Computed values

1. ThSb (Pm-3m): DFT-r2SCAN magnetic moment 0.35 μB/atom
2. HfMo2 (Fd-3m), (111) surface: DFT-PBE surface formation energy 2.80 J m⁻²
3. Mg2Zr3As5 (C2/m): DFT-r2SCAN magnetic moment 0.00 μB/atom
4. defect chalcopyrite HgAl2Se4 (I-4), (101) surface: r2SCAN+rVV10 (remark: may be polar) surface formation energy 0.56 J m⁻²
5. CaCoGe (Pnma): DFT-r2SCAN density 5.16 g/cm3, cohesive energy 3.90 eV per atom, density of states at the Fermi energy 0.517 per eV per atom
6. cubic CsMgPO₄·6H₂O: DFT-r2SCAN density 2.38 g/cm3, E_hull (compound itself excluded from the hull) -16 meV atom⁻¹, cohesive energy 4.02 eV per atom; vs measured: CsMgPO4(H2O)6 (phase not stated): density 2.43 g/cm³ (298.55 K)
7. AgSbSr (P4/nmm): DFT-HSE06 calculated minimum direct band gap 0.22 eV
8. (210)-oriented FeMoP surface (Pnma): learned potential, on a structure that it relaxed and DFT didn't adsorption energy of atomic carbon with the structure optimized and evaluated by a machine-learning potential 2.02 eV, adsorption energy of atomic oxygen with the structure optimized and evaluated by a machine-learning potential -0.71 eV, adsorption energy of C relative to that of O from a machine-learned potential (structures relaxed with the same potential) 2.73 eV
9. Ac2Sn2O7 (Cmc21): DFT-r2SCAN mean atomic volume 14.8 Å3/atom
10. SbSn₂U (P4/mmm): DFT-r2SCAN density 9.68 g/cm3, E_hull (compound itself excluded from the hull) 94 meV atom⁻¹, cohesive energy 3.90 eV per atom, density of states at the Fermi energy 0.67 per eV per atom
11. rhombohedral BaCeO₃ (R3̄c): DFT-r2SCAN mean atomic volume 17.2 Å3/atom; vs measured: volume 17.32 Å³/atom (diffraction)
12. VNi2Pd4Pt3 (Pm): DFT-r2SCAN formation energy per atom -0.19 eV per atom
13. GaP:Mg ([Mg] = 1.2×10¹⁶ cm⁻³, ε = +0.44%): effective-mass theory with HSE06 parameters and dopant level, in ionisation statistics freeze-out temperature 114 K
14. (As, Al)-codoped ZnTe (10^18 and 10^18.5 cm⁻³, respectively) grown at 1000 °C and an anion share of 0.66: r2SCAN (remark: in holes, at the solubility limit) log₁₀(doping limit/cm⁻³) 20.04
15. AgCuS (Cmcm), neutral vacant Ag site: DFT-r2SCAN change in total cell magnetization due to one vacancy 0.00 μB
16. (001)-oriented As₃V₂Zr₃ surface (P4/nmm): r2SCAN+rVV10 work function Φ 4.56 eV
17. Tl3GaS3 (Cmc21): optB86b-vdW magnetic moment 0.00 μB/atom
18. CuGaLa₂Si (C2/m): DFT-r2SCAN calculated energy gap 0.00 eV
19. LaEu2O4Br (R-3m): DFT-r2SCAN maximum on-site magnetic moment 5.90 μB, spontaneous magnetization 0.96 T, FM stabilisation energy against the most favourable competing order 1.6 meV per magnetic atom
20. AgMo₆S₈ (R3̄): DFT-r2SCAN mean atomic volume 18.3 Å3/atom
21. Cu2WSe4 (I-42m): DFT-HSE06 calculated minimum direct band gap 2.08 eV
22. BiO₂Tl (P2/c): DFT-r2SCAN mean atomic volume 21.4 Å3/atom
23. InLu₃Te₅ (P2₁/m): r2SCAN+rVV10 mean atomic volume 32.9 Å3/atom
24. (001)-oriented Hf₄IrTl surface (P4/mmm): DFT-r2SCAN work function Φ 4.27 eV